DFT results

According to PET-OMat-S (machine-learned potential), HfZr3CN3 (R3m) (+1% uniaxial strain along [1-100]) has a mean atomic volume of 12.3 Å^3/atom.
According to PBE, Mg4Zn3O7 (R-3m) (+1.2% biaxial strain in the (0001) plane) has a mean atomic volume of 10.0 Å^3/atom.
According to PBEsol, HfZr2Nb2N5 (I4mm) (at 5 GPa) has a mean atomic volume of 11.0 Å^3/atom.
At the LDA level, Ca3SnCl8 (#156) shows a mean atomic volume of 25.9 Å^3/atom.
At the PBE level, antifluorite rubidium sulphide ((001)-plane biaxial strain: -2%) shows a mean atomic volume of 38.5 Å^3/atom. Experiment gives unstrained Rb2S (Fm-3m) a volume of 37.31 Å³/atom (diffraction).
According to MACE-MPA-0 (machine-learned potential), Re3O4 (#166) (under 3 GPa) has a mean atomic volume of 10.3 Å^3/atom.
At the PBE level, ScCo3B2 (P6/mmm) (-0.75% biaxial strain in the (11-20) plane) shows a mean atomic volume of 10.1 Å^3/atom. Measurements on unstrained ScCo3B2 (P6/mmm) find a volume of 10.27 Å³/atom (diffraction).
According to PBE, TiSi3Ge4 (P-43m) has a mean atomic volume of 23.2 Å^3/atom.
At the rVV10 level, MnSb2Se4 (#12) (FM) shows a mean atomic volume of 26.8 Å^3/atom.
At the PBEsol level, WMo2N3 (#164) ((0001)-plane biaxial strain: +3%) shows a mean atomic volume of 10.3 Å^3/atom.
At the PBE level, KB2C6 (#38) (+0.5% [010] uniaxial strain) shows a mean atomic volume of 14.1 Å^3/atom.
At the PBEsol level, rock-salt aluminium phosphide shows a mean atomic volume of 16.0 Å^3/atom.